Calculated properties

Calculations on CrSi2 (I4/mmm) with DFT-PBEsol yield a cell volume per atom of 11.6 A^3/atom. Experimentally, CrSi2 (P6422) has a volume of 12.02 Å³/atom (diffraction).

With DFT-PBEsol, we obtain for PbSi3C3Sn (Pm) a cell volume per atom of 15.7 A^3/atom.